Calculated properties

At the HSE06 level, TeSe (I4/m) shows a theoretical band gap of 0.00 eV. In experiments on Se0.5Te0.5 (alloy, P3121), the optical gap is 0.75 eV (approximate, nominal composition, optical absorption).
According to r2SCAN, AuNiSr3 (C2/m) has a theoretical band gap of 0.00 eV.
At the HSE06 level, GdPtCrO6 (P-31c) shows a theoretical band gap of 0.73 eV.
At the HSE06 level, HfIn2TeO8 (Cmmm) shows a theoretical band gap of 3.01 eV.
At the HSE06 level, AlAgO2 (R3m) shows a theoretical band gap of 2.55 eV. Measurements on AlAgO2 (Pna21) find an optical gap of 2.8 eV (give or take 0.1, at an unstated temperature, by diffuse reflectance, on a powder).
According to r2SCAN, Sn3ZnPd4Ca2 (P-4m2) has a theoretical band gap of 0.00 eV.
At the HSE06 level, CuAgOS (P21/m) shows a theoretical band gap of 0.00 eV.
According to HSE06, RuBaO4 (P21/c) has a theoretical band gap of 2.50 eV.
According to HSE06, PtTe5 (C2/m) has a theoretical band gap of 0.00 eV.
According to HSE06, Na3SeF (Pm-3m) has a theoretical band gap of 3.25 eV.
At the r2SCAN level, Al4CoCa2Ge2 (I4/mmm) shows a theoretical band gap of 0.00 eV.
At the r2SCAN level, Al8Sr14As3 (R-3) shows a theoretical band gap of 0.00 eV.
At the HSE06 level, Pb13Rh4Eu3 (Pm-3n) shows a theoretical band gap of 0.00 eV.
According to HSE06, Ir4NiCa15O24 (C2) has a theoretical band gap of 1.14 eV.
At the HSE06 level, V5RuTe12 (C2/m) shows a theoretical band gap of 0.00 eV.
According to HSE06, ScY2Rb3Se6 (C2/m) has a theoretical band gap of 2.60 eV.